Computed values

| Crystal | Space group | Case | Functional | Result | lab value |
|---|---|---|---|---|---|
| wurtzite ZnS | P63mc | - | LDA | C<sub>33</sub> 168.4 GPa; C<sub>44</sub> 27.35 GPa; Poisson's ratio (Voigt–Reuss–Hill average) 0.345; speed of sound (longitudinal, polycrystalline) 5.616 km/s; S-wave velocity of the polycrystalline material 2.734 km/s; Θ<sub>D</sub> (elastic) 345.3 K | C33 = 140 GPa (single crystal, ultrasonic), C44 = 28.6 GPa, Poisson's ratio = 0.31 (single crystal); ZnS (F-43m): transverse speed of sound = 2.776 km/s (295 K, Voigt-Reuss-Hill average of measured elastic constants); ZnS (phase not stated): longitudinal speed of sound = 5.51 km/s; ZnS (zinc blende, F-43m): Debye temperature = 329 K (from elastic constants) |
| HfZrAg | P4/nmm | - | r²SCAN | C<sub>33</sub> 147.1 GPa; C<sub>44</sub> 66.65 GPa; Poisson's ratio (Voigt–Reuss–Hill average) 0.317; speed of sound (longitudinal, polycrystalline) 4.213 km/s; S-wave velocity of the polycrystalline material 2.181 km/s; Θ<sub>D</sub> (elastic) 264.3 K | - |
| Y<sub>2</sub>Pt<sub>3</sub>PdZn<sub>2</sub> | P3m1 | - | GGA-PBEsol | C<sub>33</sub> 196.0 GPa; C<sub>44</sub> 46.40 GPa; Poisson's ratio (Voigt–Reuss–Hill average) 0.342; speed of sound (longitudinal, polycrystalline) 4.145 km/s; S-wave velocity of the polycrystalline material 2.030 km/s; Θ<sub>D</sub> (elastic) 258.5 K | - |
| Mo<sub>3</sub>GaC<sub>2</sub> | P6<sub>3</sub>/mmc | - | r²SCAN | C<sub>33</sub> 353.8 GPa; C<sub>44</sub> 121.3 GPa; Poisson's ratio (Voigt–Reuss–Hill average) 0.296; speed of sound (longitudinal, polycrystalline) 6.665 km/s; S-wave velocity of the polycrystalline material 3.590 km/s; Θ<sub>D</sub> (elastic) 516.0 K | - |
| Fr2NiH4 | I4/mmm | on the lattice of Fr2PtH4 | r²SCAN | C<sub>33</sub> 23.23 GPa; C<sub>44</sub> 4.55 GPa; Poisson's ratio (Voigt–Reuss–Hill average) 0.300; speed of sound (longitudinal, polycrystalline) 1.856 km/s; S-wave velocity of the polycrystalline material 0.992 km/s; Θ<sub>D</sub> (elastic) 112.0 K | - |
| V<sub>6</sub>Ga<sub>2</sub>C | P4/mmm | - | r²SCAN | C<sub>33</sub> 288.8 GPa; C<sub>44</sub> 117.4 GPa; Poisson's ratio (Voigt–Reuss–Hill average) 0.323; speed of sound (longitudinal, polycrystalline) 6.751 km/s; S-wave velocity of the polycrystalline material 3.453 km/s; Θ<sub>D</sub> (elastic) 493.4 K | - |
| Ti<sub>2</sub>Ir<sub>2</sub>Co<sub>2</sub>CdGa | P-4m2 | - | GGA-PBEsol | C<sub>33</sub> 269.1 GPa; C<sub>44</sub> 113.4 GPa; Poisson's ratio (Voigt–Reuss–Hill average) 0.332; speed of sound (longitudinal, polycrystalline) 5.240 km/s; S-wave velocity of the polycrystalline material 2.630 km/s; Θ<sub>D</sub> (elastic) 366.8 K | - |
| Ni<sub>5</sub>SnP | P4/mmm | - | GGA-PBEsol | C<sub>33</sub> 287.2 GPa; C<sub>44</sub> 70.44 GPa; Poisson's ratio (Voigt–Reuss–Hill average) 0.345; speed of sound (longitudinal, polycrystalline) 5.766 km/s; S-wave velocity of the polycrystalline material 2.804 km/s; Θ<sub>D</sub> (elastic) 409.5 K | - |
| CdPbP<sub>2</sub> | P-4m2 | - | GGA-PBEsol | C<sub>33</sub> 75.53 GPa; C<sub>44</sub> 32.92 GPa; Poisson's ratio (Voigt–Reuss–Hill average) 0.321; speed of sound (longitudinal, polycrystalline) 3.841 km/s; S-wave velocity of the polycrystalline material 1.974 km/s; Θ<sub>D</sub> (elastic) 220.7 K | - |
| Hf5IrGa2 | I4/mmm | - | r²SCAN | C<sub>33</sub> 159.2 GPa; C<sub>44</sub> 76.26 GPa; Poisson's ratio (Voigt–Reuss–Hill average) 0.327; speed of sound (longitudinal, polycrystalline) 3.879 km/s; S-wave velocity of the polycrystalline material 1.965 km/s; Θ<sub>D</sub> (elastic) 247.6 K | - |
| CuAl<sub>8</sub> | I4/mmm | - | HSE | C<sub>33</sub> 151.6 GPa; C<sub>44</sub> 46.73 GPa; Poisson's ratio (Voigt–Reuss–Hill average) 0.279; speed of sound (longitudinal, polycrystalline) 6.757 km/s; S-wave velocity of the polycrystalline material 3.742 km/s; Θ<sub>D</sub> (elastic) 495.3 K | - |
| LuLi<sub>4</sub> | I4/m | - | r²SCAN | C<sub>33</sub> 31.00 GPa; C<sub>44</sub> 12.86 GPa; Poisson's ratio (Voigt–Reuss–Hill average) 0.286; speed of sound (longitudinal, polycrystalline) 3.285 km/s; S-wave velocity of the polycrystalline material 1.798 km/s; Θ<sub>D</sub> (elastic) 213.4 K | - |
| TiGeO<sub>4</sub> | I-4m2 | - | AM05 | C<sub>33</sub> 251.5 GPa; C<sub>44</sub> 56.66 GPa; Poisson's ratio (Voigt–Reuss–Hill average) 0.341; speed of sound (longitudinal, polycrystalline) 7.927 km/s; S-wave velocity of the polycrystalline material 3.897 km/s; Θ<sub>D</sub> (elastic) 582.1 K | - |
| Cd2HgTe3 | P3m1 | - | r²SCAN | C<sub>33</sub> 66.65 GPa; C<sub>44</sub> 12.07 GPa; Poisson's ratio (Voigt–Reuss–Hill average) 0.345; speed of sound (longitudinal, polycrystalline) 3.056 km/s; S-wave velocity of the polycrystalline material 1.486 km/s; Θ<sub>D</sub> (elastic) 151.5 K | - |
| Cs3NbO8 | I-42m | - | GGA-PBEsol | C<sub>33</sub> 40.97 GPa; C<sub>44</sub> 8.26 GPa; Poisson's ratio (Voigt–Reuss–Hill average) 0.328; speed of sound (longitudinal, polycrystalline) 3.126 km/s; S-wave velocity of the polycrystalline material 1.583 km/s; Θ<sub>D</sub> (elastic) 199.6 K | - |
| delafossite ScCuO<sub>2</sub> | R-3m | - | HSE | C<sub>33</sub> 383.6 GPa; C<sub>44</sub> 19.65 GPa; Poisson's ratio (Voigt–Reuss–Hill average) 0.349; speed of sound (longitudinal, polycrystalline) 6.832 km/s; S-wave velocity of the polycrystalline material 3.286 km/s; Θ<sub>D</sub> (elastic) 469.3 K | - |
| Zr<sub>3</sub>TiC<sub>2</sub>Ga<sub>2</sub> | P3m1 | - | GGA-PBEsol | C<sub>33</sub> 239.7 GPa; C<sub>44</sub> 91.31 GPa; Poisson's ratio (Voigt–Reuss–Hill average) 0.215; speed of sound (longitudinal, polycrystalline) 6.479 km/s; S-wave velocity of the polycrystalline material 3.901 km/s; Θ<sub>D</sub> (elastic) 511.6 K | - |
| BaYCo<sub>4</sub>P<sub>4</sub> | P4/mmm | at 3 GPa | HSE | C<sub>33</sub> 189.0 GPa; C<sub>44</sub> 91.97 GPa; Poisson's ratio (Voigt–Reuss–Hill average) 0.216; speed of sound (longitudinal, polycrystalline) 6.412 km/s; S-wave velocity of the polycrystalline material 3.861 km/s; Θ<sub>D</sub> (elastic) 517.2 K | - |
| Zr<sub>4</sub>PtIn<sub>3</sub> | P4/mmm | - | HSE | C<sub>33</sub> 164.8 GPa; C<sub>44</sub> 69.40 GPa; Poisson's ratio (Voigt–Reuss–Hill average) 0.306; speed of sound (longitudinal, polycrystalline) 4.452 km/s; S-wave velocity of the polycrystalline material 2.354 km/s; Θ<sub>D</sub> (elastic) 284.4 K | - |
| SrTiNiAs<sub>2</sub> | I-4m2 | - | r²SCAN | C<sub>33</sub> 93.04 GPa; C<sub>44</sub> 22.72 GPa; Poisson's ratio (Voigt–Reuss–Hill average) 0.314; speed of sound (longitudinal, polycrystalline) 4.439 km/s; S-wave velocity of the polycrystalline material 2.310 km/s; Θ<sub>D</sub> (elastic) 282.1 K | - |
| GaAl<sub>4</sub>N<sub>2</sub>As<sub>3</sub> | I-4m2 | - | r²SCAN | C<sub>33</sub> 148.3 GPa; C<sub>44</sub> 69.10 GPa; Poisson's ratio (Voigt–Reuss–Hill average) 0.267; H<sub>V</sub> (empirical estimate) 9.022 GPa; speed of sound (longitudinal, polycrystalline) 6.717 km/s; S-wave velocity of the polycrystalline material 3.788 km/s | - |
| Y<sub>2</sub>SnC | P6<sub>3</sub>/mmc | - | GGA-PBEsol | C<sub>33</sub> 162.5 GPa; C<sub>44</sub> 51.65 GPa; Poisson's ratio (Voigt–Reuss–Hill average) 0.239; speed of sound (longitudinal, polycrystalline) 5.141 km/s; S-wave velocity of the polycrystalline material 3.010 km/s; Θ<sub>D</sub> (elastic) 355.7 K | - |
| Mg<sub>4</sub>PdCu<sub>2</sub> | R-3m | - | GGA-PBEsol | C<sub>33</sub> 98.92 GPa; C<sub>44</sub> 32.34 GPa; Poisson's ratio (Voigt–Reuss–Hill average) 0.307; speed of sound (longitudinal, polycrystalline) 4.777 km/s; S-wave velocity of the polycrystalline material 2.520 km/s; Θ<sub>D</sub> (elastic) 326.2 K | - |
| MgSn<sub>2</sub>Bi<sub>2</sub> | R-3m | - | AM05 | C<sub>33</sub> 50.84 GPa; C<sub>44</sub> 28.82 GPa; Poisson's ratio (Voigt–Reuss–Hill average) 0.312; speed of sound (longitudinal, polycrystalline) 2.997 km/s; S-wave velocity of the polycrystalline material 1.568 km/s; Θ<sub>D</sub> (elastic) 168.3 K | - |
| TaV<sub>2</sub>N<sub>3</sub> | R32 | - | HSE | C<sub>33</sub> 979.9 GPa; C<sub>44</sub> 274.6 GPa; Poisson's ratio (Voigt–Reuss–Hill average) 0.207; speed of sound (longitudinal, polycrystalline) 8.632 km/s; S-wave velocity of the polycrystalline material 5.248 km/s; Θ<sub>D</sub> (elastic) 824.7 K | - |
| Nb<sub>4</sub>Cu<sub>3</sub> | P6/mmm | - | r²SCAN | C<sub>33</sub> 363.3 GPa; C<sub>44</sub> 70.90 GPa; Poisson's ratio (Voigt–Reuss–Hill average) 0.323; speed of sound (longitudinal, polycrystalline) 5.626 km/s; S-wave velocity of the polycrystalline material 2.878 km/s; Θ<sub>D</sub> (elastic) 387.6 K | - |
| TiIrGa | P6<sub>3</sub>/mmc | - | r²SCAN | C<sub>33</sub> 265.2 GPa; C<sub>44</sub> 22.11 GPa; Poisson's ratio (Voigt–Reuss–Hill average) 0.390; speed of sound (longitudinal, polycrystalline) 4.741 km/s; S-wave velocity of the polycrystalline material 2.014 km/s; Θ<sub>D</sub> (elastic) 276.5 K | - |
| V<sub>4</sub>Mn | I4/m | - | GGA-PBEsol | C<sub>33</sub> 361.9 GPa; C<sub>44</sub> 44.37 GPa; Poisson's ratio (Voigt–Reuss–Hill average) 0.373; speed of sound (longitudinal, polycrystalline) 6.564 km/s; S-wave velocity of the polycrystalline material 2.953 km/s; Θ<sub>D</sub> (elastic) 429.8 K | - |
| BaSr<sub>3</sub>Pd | I4mm | - | HSE | C<sub>33</sub> 20.65 GPa; C<sub>44</sub> 9.09 GPa; Poisson's ratio (Voigt–Reuss–Hill average) 0.223; speed of sound (longitudinal, polycrystalline) 2.797 km/s; S-wave velocity of the polycrystalline material 1.671 km/s; Θ<sub>D</sub> (elastic) 150.8 K | - |
| Ba<sub>6</sub>Bi<sub>3</sub>N<sub>2</sub> | I4/mmm | - | GGA-PBEsol | C<sub>33</sub> 47.23 GPa; C<sub>44</sub> 8.47 GPa; Poisson's ratio (Voigt–Reuss–Hill average) 0.358; speed of sound (longitudinal, polycrystalline) 2.650 km/s; S-wave velocity of the polycrystalline material 1.246 km/s; Θ<sub>D</sub> (elastic) 126.6 K | - |
| Sc<sub>5</sub>IrGa<sub>2</sub> | I4/mmm | - | GGA-PBEsol | C<sub>33</sub> 111.0 GPa; C<sub>44</sub> 59.30 GPa; Poisson's ratio (Voigt–Reuss–Hill average) 0.354; speed of sound (longitudinal, polycrystalline) 4.682 km/s; S-wave velocity of the polycrystalline material 2.228 km/s; Θ<sub>D</sub> (elastic) 281.9 K | - |
| HfZr4Hg | P4/mmm | on the lattice of HfZr4Zn | GGA-PBEsol | C<sub>33</sub> 154.6 GPa; C<sub>44</sub> 55.72 GPa; Poisson's ratio (Voigt–Reuss–Hill average) 0.365; speed of sound (longitudinal, polycrystalline) 4.146 km/s; S-wave velocity of the polycrystalline material 1.911 km/s; Θ<sub>D</sub> (elastic) 233.3 K | - |